La3Sb2Se3 (space group P4/nmm) by r²SCAN → formation energy -1.88 eV/atom
trigonal NaMgScGe2Se6 (space group P312) by r²SCAN+rVV10 → magnetic moment 0.00 μB/atom
orthorhombic HfNbBC(010) slab (space group Cmcm) by r²SCAN → surface energy 2.12 J/m2
rhombohedral Mg6AsPN2 (space group R32) by HSE → calculated band gap 2.34 eV
rhombohedral NdMoN3 (space group R-3c) by r²SCAN → volume 12.4 Å³/atom
orthorhombic MgZnSiO4 (space group I212121) by r²SCAN → density 3.82 g/cm³, energy above competing phases 37 meV/atom, cohesive energy 5.36 eV/atom
trigonal Sr2LaSbS2 (space group P-3m1) by r²SCAN+rVV10 → volume 29.8 Å³/atom
monoclinic Sc2ZrTe4 (space group P21/m) by r²SCAN+rVV10 → magnetic moment 0.00 μB/atom
KPt3Ga2 (space group P6/mmm), (11-21) surface by r²SCAN → surface energy 1.06 J/m2
trigonal ordered Mg0.5Zn0.5Te (space group P3m1) by the study of doping limits (r²SCAN+rVV10, against HSE06's band edges) → n-type doping limit below the conduction-band bottom 0.08 eV
rhombohedral B14As3P11 (space group R3m) by r²SCAN+rVV10 → formation energy -0.40 eV/atom
rutile GeO2 by DD-r²SCANH with spin-orbit coupling → excess of the least direct gap over the band gap by DD-r2SCANH 0.00 eV
rhombohedral Ba2Bi2O7 (space group R-3m) by HSE → calculated band gap 0.00 eV
rhombohedral AcWN3 (space group R3c) by r²SCAN → electronic permittivity by r2SCAN 10.65
rhombohedral Li2Pd2Be (space group R-3m) by r²SCAN → formation energy -0.38 eV/atom
monoclinic Hf17Ge18 (space group P21) by GGA-PBEsol → shear modulus 68 GPa, Young's modulus 173 GPa
rhombohedral Cs6Rb8Si4Te3F24 (space group R-3m) by G₀W₀@r²SCAN → calculated band gap by G0W0 4.21 eV
triclinic KBa7Bi2SbTe3 (space group P1) by r²SCAN+rVV10 → magnetic moment 0.00 μB/atom
ilmenite NaBiO3 (space group R-3) by HSE → volume 14.4 Å³/atom [observed: volume 14.30 Å³/atom (diffraction)]
Ba4Ti11O26 (space group P1), Sb on Ti's site by the study of a defect in HSE06 (with r²SCAN's lattice and size correction) → defect's acceptor level by HSE06, above the valence-band top 3.34 eV, defect's deepest level by HSE06, from the nearer band edge 0.93 eV, Sb's donor level below the conduction-band bottom, by HSE06 0.93 eV
tetragonal Rb2MgO2 (space group P42/mbc) by HSE → magnetic moment 0.00 μB/atom
tetragonal Ag2CdGeSe4 (space group I-4), neutral vacancy on the Ge sublattice by r²SCAN+rVV10 → change of the net moment by a vacancy 0.00 μB
orthorhombic Tb2Se3 (space group Fddd) by HSE (remark: 4f levels left out) → calculated band gap 2.05 eV
cubic MgZn2Ge6As8 (space group P4332) by HSE → calculated band gap 1.82 eV